{"formula": "Cu2ZnSn0.75Ge0.25S4", "sg": "Pmn2_1", "case": "randomly mixed alloy", "xc": "DFT (r2SCAN)", "volume [Å³ per atom]": 20}
{"formula": "Au0.254Rh0.746", "sg": "Fm-3m", "case": "randomly mixed alloy", "xc": "DFT (r2SCAN)", "volume [Å³ per atom]": 15}
{"formula": "Cu2Cd0.6Zn0.4GeTe4", "sg": "I-42m", "case": "random alloy", "xc": "r2SCAN+rVV10", "volume [Å³ per atom]": 28}
{"formula": "Fe2B2O5", "sg": "P-1", "xc": "r2SCAN+U", "volume [Å³ per atom]": 10}
{"formula": "ZrGe0.1Si0.9O4", "sg": "I4_1/a", "case": "randomly mixed alloy", "xc": "DFT (r2SCAN)", "volume [Å³ per atom]": 10}
{"formula": "Mo0.256W0.744S2", "sg": "R3m", "case": "random alloy", "xc": "r2SCAN+rVV10", "volume [Å³ per atom]": 18}
{"formula": "CaSn2O3", "sg": "Pnma", "xc": "r2SCAN+rVV10", "volume [Å³ per atom]": 18}
{"formula": "W1.25Nb3.75Si3", "sg": "I4/mcm", "case": "randomly mixed alloy", "xc": "DFT (r2SCAN)", "volume [Å³ per atom]": 16}
{"formula": "NiVP", "sg": "Pnma", "xc": "DFT (r2SCAN)", "volume [Å³ per atom]": 12}
{"formula": "Ba2MgReO6", "sg": "Fm-3m", "expt.": "volume = 13.21 Å³/atom (diffraction)", "xc": "DFT (r2SCAN)", "volume [Å³ per atom]": 13}
{"formula": "ZnCN2", "sg": "I-42d", "expt.": "volume = 13.16 Å³/atom (293 K, diffraction)", "xc": "DFT (r2SCAN)", "volume [Å³ per atom]": 13}
{"formula": "Nb4CrS8", "sg": "P6_3/mmc", "xc": "DFT (r2SCAN)", "volume [Å³ per atom]": 18}
{"formula": "Mo0.75Mn0.25Te2", "sg": "P6_3/mmc", "case": "randomly mixed alloy", "xc": "r2SCAN+rVV10", "volume [Å³ per atom]": 26}
{"formula": "Hg0.486Zn0.514Te", "sg": "F-43m", "case": "randomly mixed alloy", "xc": "r2SCAN+rVV10", "volume [Å³ per atom]": 31}
{"formula": "t-HfO2", "expt.": "HfO2 (P21/c): volume = 11.53 Å³/atom (diffraction)", "xc": "DFT (r2SCAN)", "volume [Å³ per atom]": 11}
{"formula": "Th3Au3Pb4", "sg": "I-43d", "xc": "DFT (r2SCAN)", "volume [Å³ per atom]": 27}